{"formula": "Ag2Ba3Sn2(010)", "sg": "C2/m", "case": "9.9 Å film", "xc": "PET-OMat-S (machine-learned potential)", "specific surface energy [J/m2]": 0.47}
{"formula": "AlFeMnMoV", "sg": "R3m", "case": "Ga replacing Al, 1 in 7", "xc": "PBEsol", "energy of substitution [eV]": 0.30}
{"formula": "W2MoCo3", "sg": "Pmm2", "xc": "LDA", "remark": "doubtful: it includes the strain energy of another functional's geometry", "E_f [eV atom⁻¹]": 0.09}
{"formula": "CrRh", "sg": "P4/mmm", "case": "(110) surface, 5.5 Å film", "xc": "BLYP", "electronic DOS in a window of about ±0.2 eV centered on the Fermi energy [states/eV per atom]": 1.640, "spin polarization ratio near the Fermi energy [%]": 42.81, "largest local magnetic moment (spin contribution) [μ_B]": 3.093}
{"formula": "Hf2TiNbN4", "sg": "I-4m2", "case": "neutral Hf vacancy (site 2 of 2), 32-atom cell", "xc": "r²SCAN+SOC", "electronic DOS in a window of about ±0.4 eV centered on the Fermi energy [states/eV per atom]": 0.344}
{"formula": "Co9CuRu4", "sg": "P3m1", "case": "Au replacing Ru (site 4 of 4), 6.25% Au", "xc": "PBEsol", "electronic DOS in a window of about ±0.4 eV centered on the Fermi energy [states/eV per atom]": 1.138, "spin polarization ratio near the Fermi energy [%]": -17.35, "net magnetic moment of the simulation cell (spin only) [μ_B]": 47.4, "largest local magnetic moment (spin contribution) [μ_B]": 1.701}
{"formula": "I6Li2Pd", "sg": "P-31m", "xc": "r²SCAN+D3(BJ)", "hole eff. mass (directional harmonic avg.) [m_0]": 0.639}
{"formula": "RhCo2Ni2Al5", "sg": "P4/mmm", "xc": "mBEEF", "net spin moment [Bohr magnetons per atom]": 0.15}
{"formula": "Pt5Sn(010)", "sg": "Cmmm", "case": "11.9 Å film", "xc": "PBEsol", "vacuum work function [eV]": 5.52}
{"formula": "CuPS", "sg": "Pnma", "case": "C replacing P, 1 in 8", "xc": "PBEsol", "electronic DOS in a window of about ±0.4 eV centered on the Fermi energy [states/eV per atom]": 0.214}
{"formula": "InN3Sc4", "sg": "P6_3/mmc", "case": "vanadium replacing Sc (3-fold site), 1 in 24", "xc": "r²SCAN", "electronic DOS in a window of about ±0.4 eV centered on the Fermi energy [states/eV per atom]": 0.274}
{"formula": "MgP2Zn2", "case": "(11-20) surface slab, about 8 Å thick (on the ordered crystal's own axes), with Cd for the outermost Zn", "xc": "HISS+SOC", "calculated energy gap [eV]": 1.29}
{"formula": "Al6IrLa", "sg": "P4/mmm", "case": "Y replacing La, 1 in 4", "xc": "PBEsol+SOC", "energy of substitution [eV]": 0.46}
{"formula": "RbKSe5", "sg": "Cm", "xc": "r²SCAN", "hole eff. mass (directional harmonic avg.) [m_0]": 0.504}
{"formula": "As2Ga4InSb3", "sg": "R3m", "xc": "PBEsol", "c33 [GPa]": 110.9, "c44 [GPa]": 27.73, "Poisson's ratio (Voigt–Reuss–Hill average)": 0.263, "estimated Vickers hardness (empirical correlation) [GPa]": 4.675, "aggregate compressional wave velocity VP [km/s]": 4.172, "polycrystalline transverse sound velocity [km/s]": 2.366}
{"formula": "LiVSi2O6", "sg": "C2/c", "experiment": "volume 10.33 Å³/atom (293 K, diffraction)", "xc": "SevenNet-0 (machine-learned potential)", "volume per atom [Å3/atom]": 10.9}
{"formula": "Ba2LiO6Ru", "sg": "Fm-3m", "xc": "r²SCAN", "lattice constant a [Å]": 8.061}
{"formula": "GeSbTa(100)", "sg": "P4/nmm", "case": "11.1 Å film", "xc": "r²SCAN", "vacuum work function [eV]": 4.42}
{"formula": "Ru2CoAl2", "sg": "I4/mmm", "case": "(001) surface, 21.1 Å film", "xc": "r²SCAN", "calculated energy gap [eV]": 0.00}
{"formula": "BiAs3Te3", "sg": "Cm", "xc": "PET-OMat-S+D3(BJ) (machine-learned potential)", "volume per atom [Å3/atom]": 27.0}
{"formula": "Ir2RuSi2(11-20)", "sg": "P-3m1", "case": "11.9 Å film", "xc": "r²SCAN+SOC", "electronic DOS in a window of about ±0.2 eV centered on the Fermi energy [states/eV per atom]": 0.653}
{"formula": "Mg4Zr5(100)", "sg": "I4/mmm", "case": "14.1 Å film", "xc": "EAM (force field)", "specific surface energy [J/m2]": 1.39}
{"formula": "SrCa2Te3", "sg": "P-3m1", "xc": "SCAN", "calculated width of the largest electronic gap close to EF [eV]": 1.989, "calculated gap between the highest occupied and lowest unoccupied levels [eV]": 1.989}
{"formula": "Mn2Fe2Co", "sg": "R-3m", "case": "(10-11) surface, 4.2 Å film", "xc": "PBEsol", "remark": "doubtful", "vacuum work function [eV]": 4.59}
{"formula": "LaAu3Al3", "case": "(100) film, about 9 Å thick (on the ordered crystal's own axes), with Ga for the outermost Al", "xc": "r²SCAN", "electronic DOS in a window of about ±0.2 eV centered on the Fermi energy [states/eV per atom]": 0.438}
{"formula": "RbScTl2Cl6", "sg": "R3", "case": "Ni substituting for Tl (site 1 of 2), 1 in 6", "xc": "HSE06", "remark": "doubtful", "calculated width of the largest electronic gap close to EF [eV]": 2.803}
{"formula": "RhSi2Y2", "sg": "C2/m", "xc": "WC", "electronic DOS in a window of about ±0.4 eV centered on the Fermi energy [states/eV per atom]": 0.641}
{"formula": "CoGe6Mg7O21", "sg": "P-1", "case": "close pair", "xc": "r²SCAN", "remark": "doubtful: the cells may be in different spin or electronic states, so their differences needn't come from the stated change", "binding energy Eb of the defect pair (negative for attraction) [eV]": -2.147}
{"formula": "AcLaS4(010)", "sg": "Cm", "case": "10.3 Å film", "xc": "PBEsol", "specific surface energy [J/m2]": 0.60}
{"formula": "LaRu2YZn", "sg": "Imm2", "case": "neutral antisite Ru on the La sublattice, 30-atom cell, from the pure elements", "xc": "HSE06", "remark": "doubtful: it includes the strain energy of another functional's geometry", "defect formation enthalpy ΔHf [eV]": 2.72}
{"formula": "HfPtS8Sn2", "sg": "P3m1", "case": "neutral antisite Sn on the S sublattice (site 7 of 8), 36-atom cell", "xc": "HSE06", "calculated gap between the highest occupied and lowest unoccupied levels [eV]": 0.406}
{"formula": "CuPd2Sc", "case": "(100) surface slab, about 10 Å thick ({110} on the underlying tetragonal axes)", "xc": "HSE06", "vacuum work function [eV]": 3.75}